{"formula": "orthorhombic tantala", "sg": "No. 65", "case": "(010) surface, 13.1 Å film", "xc": "DFT (PBE)", "VBM depth below vacuum [eV]": 5.6}
{"formula": "3R-CuLaO₂", "experiment": "volume 18.10 Å³/atom (diffraction)", "xc": "DFT (PBE)", "volume per atom [A^3/atom]": 19}
{"formula": "tetragonal SnRuBa₂O₆", "sg": "No. 123", "case": "substitutional Cr on the Sn site, 1 in 4", "xc": "DFT (PBEsol)", "remark": "doubtful", "net spin magnetization integrated over the cell [Bohr magnetons]": 3.717}
{"formula": "monoclinic SnGeS₂Se₂", "sg": "No. 10", "case": "freestanding sheet, 2 layers", "xc": "r2SCAN+D3(BJ)", "electron affinity [eV]": 5.6}
{"formula": "hexagonal TiWSi₂", "sg": "No. 187", "xc": "r2SCAN meta-GGA", "near-Fermi-level density of states (DOS, window half-width ≈ 0.4 eV) [states/eV per atom]": 0.463}
{"formula": "rhombohedral Ga₂NP", "sg": "No. 160", "case": "(11-20) surface, 5.3 Å film", "xc": "DFT (PBE)", "electron affinity [eV]": 4.5}
{"formula": "monoclinic Ti₂Zr₃N₅", "sg": "No. 12", "case": "(100) surface, 14.2 Å film", "xc": "DFT (PBE)", "E_surf [J/m2]": 1.7}
{"formula": "C14 Laves phase Li₂Ca", "experiment": "formation enthalpy -8.099 kJ/mol (solution calorimetry in liquid Al)", "xc": "DFT (PBEsol)", "formation energy [eV/atom]": 0.0}
{"formula": "orthorhombic Ti₂Hf₃Ta₃Si₈", "sg": "No. 25", "xc": "rVV10", "near-Fermi-level density of states (DOS, window half-width ≈ 0.4 eV) [states/eV per atom]": 0.521}
{"formula": "tetragonal Al₂RuNb", "sg": "No. 119", "xc": "DFT (PBEsol)", "elastic constant C13 [GPa]": 159.4, "elastic constant C33 [GPa]": 218.5, "elastic constant C44 [GPa]": 62.52, "Poisson's ratio from the Hill-averaged bulk and shear moduli": 0.360, "polycrystalline longitudinal elastic wave velocity vl [km/s]": 6.101, "polycrystalline shear wave velocity [km/s]": 2.852}
{"formula": "Ga4TeSe2S", "sg": "P3m1", "case": "Sb substituting for Se (site 1 of 2), 1 in 8", "xc": "r2SCAN+D3(BJ)", "lattice parameter along the a axis [Å]": 3.798, "c-axis length [Å]": 16.32, "⟨dNN⟩ (dopant site, 3-fold coordination) [Å]": 2.600, "per-atom volume change ΔV/V0 [%]": 0.892}
{"formula": "fcc ruthenium", "case": "neutral vacancy, 27-atom cell, from the pure elements", "xc": "MACE-MPA-0 (machine-learned potential)", "formation energy E_f [eV]": 2.7}
{"formula": "orthorhombic InNiCoZr₂", "sg": "No. 65", "xc": "r2SCAN meta-GGA", "remark": "doubtful: it includes the strain energy of another functional's geometry", "formation energy [eV/atom]": -0.4}
{"formula": "cubic Zr₄CN₃", "sg": "No. 221", "xc": "DFT (PBE)", "density ρ [g/cc]": 7.040, "⟨dNN⟩ [Å]": 2.312, "lattice parameter along the a axis [Å]": 4.623, "avg. distance from N to its 6 NNs [Å]": 2.312, "avg. distance from C to its 6 NNs [Å]": 2.312}
{"formula": "trigonal In₃AsSb₂", "sg": "No. 156", "case": "(11-20) surface, 6.8 Å film", "xc": "DFT-LDA", "electron affinity [eV]": 4.6}
{"formula": "trigonal NbHfCN", "sg": "No. 156", "case": "substitutional S on the N site, 1 in 9", "xc": "DFT-LDA", "remark": "doubtful: it includes the strain energy of another functional's geometry", "substitution energy E_sub [eV]": 2.7}
{"formula": "trigonal AlGaN₂", "sg": "No. 156", "case": "(11-20) surface, 4.7 Å film", "xc": "PBE+D4", "electron affinity [eV]": 3.8}
{"formula": "Al2TeSe", "sg": "R3m", "case": "sheet, 1 layer", "xc": "HSE06 hybrid DFT", "calculated Eg [eV]": 2.2}
{"formula": "rhombohedral GaAl₃O₆", "sg": "No. 146", "case": "neutral Ga antisite on the Al site (site 2 of 3), 40-atom cell, from the pure elements", "xc": "PBE+D3(BJ)", "remark": "doubtful: it includes the strain energy of another functional's geometry", "formation energy E_f [eV]": 3.1}
{"formula": "orthorhombic Sn₂SiGeO₈", "sg": "No. 71", "xc": "DFT (PBEsol)", "directionally averaged hole effective mass (harmonic mean) [m0]": 1.355, "isotropic shear modulus μ (Hill approximation) [GPa]": 114.1, "Young's modulus (Voigt–Reuss–Hill average) [GPa]": 292.8, "maximum phonon frequency at Γ (simulation cell) [cm⁻¹]": 800.8, "enthalpy of mixing ΔH_mix from the Cmmm end members SnGeO₄ and SnSiO₄ [meV per atom]": 2.833}
{"formula": "CuPt-ordered GaInAs₂", "case": "(11-20) surface, 10.4 Å film", "xc": "PBE+D3(BJ)", "electron affinity [eV]": 4.1}
{"formula": "monoclinic Mo₂W₂S₇Se", "sg": "No. 8", "case": "substitutional Sb on the S site (site 4 of 7), 1 in 14", "xc": "r2SCAN meta-GGA", "remark": "doubtful: it includes the strain energy of another functional's geometry", "substitution energy E_sub [eV]": 2.8}
{"formula": "rhombohedral AlInN₂", "sg": "No. 160", "case": "(11-20) surface, 9.9 Å film", "xc": "DFT (PBEsol)", "E_surf [J/m2]": 1.5}
{"formula": "2H-molybdenum disulphide", "case": "substitutional Fe on the Mo site, 1 in 8", "xc": "DFT-LDA", "remark": "doubtful: it includes the strain energy of another functional's geometry", "substitution energy E_sub [eV]": 2.9}
{"formula": "orthorhombic CoMnP", "sg": "No. 62", "case": "(010) surface, 6.8 Å film", "xc": "DFT-LDA", "near-Fermi-level density of states (DOS, window half-width ≈ 0.2 eV) [states/eV per atom]": 0.708, "spin polarization near the Fermi level [%]": -18.11, "maximum local spin moment [Bohr magnetons]": 3.251}
{"formula": "L10 PdNi", "sg": "P4/mmm", "case": "(110) surface, 5.6 Å film", "xc": "DFT (PBEsol)", "work function φ [eV]": 5.1}
{"formula": "monoclinic MoTi₃Si₂C₆", "sg": "No. 5", "case": "(100) surface, 14.5 Å film", "xc": "r2SCAN meta-GGA", "work function φ [eV]": 3.8}
{"formula": "rhombohedral AlGa₂InO₆", "sg": "No. 146", "xc": "DFT (PBEsol)", "volume per atom [A^3/atom]": 10}
{"formula": "cubic PtCs₂H₆", "sg": "No. 225", "xc": "DFT (PBEsol)", "formation energy [eV/atom]": -0.4}
{"formula": "Na5ReO6", "sg": "C2/m", "xc": "HSEsol", "calculated largest Eg near the Fermi energy [eV]": 3.380, "calculated E_gap (HOMO-LUMO) [eV]": 3.380}
{"formula": "tetragonal Cu₂TiHfGe₂", "sg": "No. 107", "xc": "DFT (PBEsol)", "volume per atom [A^3/atom]": 15}
{"formula": "beta-PtI2", "sg": "P21/c", "case": "(010) surface, 17.0 Å film", "xc": "PET-OMAD-S (machine-learned potential)", "E_surf [J/m2]": 0.4}